DFT results

Formula & Symmetry & System & Theory & Remark & Result & measured \\
\hline
tetragonal Sc$_3$AlN$_4$ & P4/mmm & -2.4% [110] uniaxial strain & PET-OMAD-S+D3(BJ) (machine-learned potential) & - & E$_{strain}$ 8.373 meV atom⁻¹; σ (uniaxial, tension positive) -11.39 GPa & - \\
ScTaB2 & Pmn21 & -1.5% uniaxial strain along [010] & LDA & - & electronic density of states near the Fermi level (within about 0.2 eV) 0.524 states/eV per atom & - \\
fluorite-type barium chloride & - & +1.5% [001] uniaxial strain & PBEsol & doubtful & conduction-band effective mass 0.41 mₑ & - \\
trigonal Zn$_2$SeTe & P3m1 & - & PBE+D3+U & - & conduction-band effective mass 0.12 mₑ & - \\
ε-iron & - & - & TPSS & doubtful & cell volume per atom 9.9 Å3/atom & Fe (Im-3m): volume 11.77 Å³/atom (300 K, diffraction) \\
monoclinic GeSiO$_4$ & P2$_1$/c & - & PBE+D3(BJ) & - & calculated E$_g$^dir 2.657 eV & - \\
GeS & - & sheet, +0.8% uniaxial strain in its plane, at right angles to a shortest lattice vector & LDA & - & ionization potential (IP) 5.04 eV & - \\
CrCoCuPb & F-43m & - & MACE-MPA-0 (machine-learned potential) & - & polycrystalline shear modulus in the Voigt-Reuss-Hill approximation 19.42 GPa; VRH-averaged elastic modulus E 54.93 GPa; single-crystal elastic constant C11 109.1 GPa; single-crystal elastic constant C12 105.9 GPa; single-crystal elastic constant C44 57.10 GPa; polycrystalline Poisson's ratio ν (Hill average) 0.414 & - \\
orthorhombic W$_3$MoSe$_8$ & Pmm2 & - & rev-vdW-DF2 & - & longest Mo bond length in the first coordination shell 2.545 Å & - \\
monoclinic Sn$_4$Ge$_9$Si$_3$ & Cm & biaxial ε$_∥$ = -2%, (100) plane & PBE & - & longest Sn bond length in the first coordination shell 2.788 Å; out-of-plane strain ε$_⊥$ for the (100) orientation 0.862 % & - \\
cubic BTO & - & - & r2SCAN & - & conduction-band effective mass 0.64 mₑ & BaTiO3 (P4mm): electron mass 6.5 m_e \\
NaCl-type hafnium monocarbide & - & +1% [001] uniaxial strain & SevenNet-l3i5 (machine-learned potential) & without LO-TO splitting & maximum zone-center phonon frequency (no LO-TO splitting) 319 cm⁻¹ & - \\
NiCu2Al5 & Pmm2 & - & r2SCAN & doubtful: it includes the strain energy of another functional's geometry & enthalpy of formation -0.17 eV per atom & - \\
CuAu-ordered AlGaAs2 & P-4m2 & - & HSE06@PBE & - & calculated E$_g$^dir 1.577 eV & - \\
trigonal SnSTe & P3m1 & - & r²SCAN+D3(BJ) & - & cell volume per atom 27.3 Å3/atom & - \\
ZrSeTe & - & ultrathin sheet, strained +3% along both in-plane axes & vdW-DF-cx & doubtful & ionization potential (IP) 4.99 eV & - \\
orthorhombic HfTi$_2$VO$_8$ & Cmmm & biaxial ε$_∥$ = -0.8%, (010) plane & PBE & - & net spin moment 0.08 μ_B/atom & - \\
trigonal SnSiO$_4$ & P$\bar{3}$m1 & - & PBE & - & conduction-band effective mass 0.43 mₑ & - \\
Cu5NiSn2 & Pmm2 & - & PBEsol & - & cell volume per atom 13.6 Å3/atom & - \\
rhombohedral NiCoO$_2$ & R$\bar{3}$m & using the PtCoO$_2$ cell parameters & revPBE & - & mean magnitude of the group velocity on the Fermi surface 1.471 10⁵ m/s; largest on-site spin moment 0.819 μB & - \\
orthorhombic PbPdS$_2$ & Imma & - & PBEsol & - & cell volume per atom 21.4 Å3/atom & - \\
monoclinic Y$_4$AlN$_5$ & C2/m & - & PBE & - & cell volume per atom 13.6 Å3/atom & - \\
AgIn & P4/mmm & +3% biaxial strain in the (110) plane, other dimensions held & LDA & - & calculated energy gap 0.00 eV & - \\
trigonal B$_6$PSb$_5$ & P3m1 & - & LDA & - & lowest optical phonon frequency at Γ (imaginary shown as negative) 59.39 cm⁻¹ & - \\
TlBiS2 & R-3m & - & r2SCAN & - & cell volume per atom 27.3 Å3/atom & volume 26.59 Å³/atom (295 K, diffraction) \\
tetragonal HfMoN & I$\bar{4}$m2 & - & PBE & - & electronic density of states near the Fermi level (within about 0.2 eV) 0.506 states/eV per atom & - \\
NbTiSi4 & Amm2 & - & r2SCAN & - & calculated energy gap 0.00 eV & - \\
orthorhombic WMo$_3$Te$_8$ & Imm2 & biaxial ε$_∥$ = -0.5%, (010) plane & LDA & doubtful & direction-averaged hole mass m$_h$ (harmonic mean) 0.659 mₑ & - \\
Li2SrTa2O7 & I4/mmm & +1.2% biaxial strain in the (001) plane & PBE & - & out-of-plane strain ε$_⊥$ for the (001) orientation -1.411 % & - \\
FeB-type titanium monosilicide & Pnma & -1.6% [010] uniaxial strain & LAK & - & electronic density of states near the Fermi level (within about 0.2 eV) 0.269 states/eV per atom & - \\
Pd2Au3Ag & C2/m & +1% biaxial strain in the (001) plane, other dimensions held & PBEsol & - & electronic density of states near the Fermi level (within about 0.2 eV) 0.348 states/eV per atom; direction-averaged in-plane stress σ$_{ip}$ (positive for tension) 3.555 GPa & - \\
PbTiBr$_6$ & - & ultrathin sheet, uniaxial ε = +3.2% along the shortest lattice translation & PBEsol & - & ionization potential (IP) 6.67 eV & - \\